formula	space group	case	measured	functional	remark	result
chalcopyrite copper gallium ditelluride	-	temperature: 300	thermal conductivity 5.5 W/(m K) (polycrystal, 97% dense, 300 K, absolute steady-state method)	r2SCAN	-	lattice thermal conductivity along the most conductive direction at room temperature (BTE, r2SCAN) 11.85 W/m-K; average lattice thermal conductivity κL at room temperature without isotope scattering (Boltzmann transport equation, r2SCAN) 12.08 W/m-K; r2SCAN BTE 4ph share of heat-carrying phonon scattering at room temperature 14.8 %; Λ50 at room temperature (phonon BTE, r2SCAN) 174.7 nm; r2SCAN-BTE κl ∥ a at room temperature 11.85 W/m-K; r2SCAN lattice thermal conductivity κL in the b direction at room temperature from the phonon Boltzmann equation 11.85 W/m-K
N8Sc5Zr3	R-3m	-	-	r2SCAN	-	net spin moment 0.00 Bohr magnetons per atom
InGa2Te3	C2/m	-	-	r2SCAN+rVV10	-	K0 22 GPa
(120)-oriented Ag2S3 surface	Fdd2	-	-	r2SCAN+rVV10	may be polar	surface energy 0.43 J/m^2
Ag2GeMgTe4	I-4	temperature: 900, bands: hse06, carriers: electrons, doping: 19	-	strained cells' stresses (r2SCAN)	-	longitudinal modulus M passed to AMSET 60 GPa
Ba2BiO6Pb	C2/m	-	-	G0W0 from r2SCAN	-	G0W0 band narrowing at the Fermi level (r2SCAN starting point) -12 %; occupied bandwidth from G₀W₀ on top of r²SCAN 9.22 eV; quasiparticle renormalization factor Z at EF from G₀W₀ on top of r²SCAN 0.67
Mg2O3Zn	Immm	temperature: 300	-	r2SCAN	-	lattice thermal conductivity along the most conductive direction at room temperature (BTE, r2SCAN) 19.37 W/m-K; average lattice thermal conductivity κL at room temperature without isotope scattering (Boltzmann transport equation, r2SCAN) 17.61 W/m-K; r2SCAN BTE 4ph share of heat-carrying phonon scattering at room temperature 9.9 %; Λ50 at room temperature (phonon BTE, r2SCAN) 198.2 nm; r2SCAN-BTE κl ∥ a at room temperature 19.37 W/m-K; r2SCAN lattice thermal conductivity κL in the b direction at room temperature from the phonon Boltzmann equation 15.65 W/m-K
Hf2NiGa3	Cm	(010) surface, no spin	-	r2SCAN	-	vacuum work function 4.46 eV
GeN3Ti4	P63/mmc	-	-	PBEsol	-	ρ 5.84 g cm⁻³; energy above the lowest-energy combination of other phases -4 meV per atom; DOS at EF 0.45 per eV per atom
Fe5Al4	I4/mmm	-	-	r2SCAN, from the optical spectrum	-	Drude plasma frequency 5.02 eV
Ag2HgSiSe4	I-4	-	-	HSE06, on the structure from r2SCAN	-	high-frequency dielectric constant (HSE06) 7.35
O6SnV2	P-31m	-	-	harmonic phonons in HSE06 (with PBEsol+U's Born charges)	-	average vibrational frequency calculated with the HSE06 hybrid functional 407 cm-1; E_ZPE from HSE06 phonons 75.7 meV per atom; phonon ω_min over cell-doubling q (HSE06, < 0 if imaginary) 91 cm-1; maximum phonon frequency (HSE06) 817 cm-1; 1D u_rms (O, 0 K, HSE06) 0.0512 Å; HSE06 mean force constant of O 237 N/m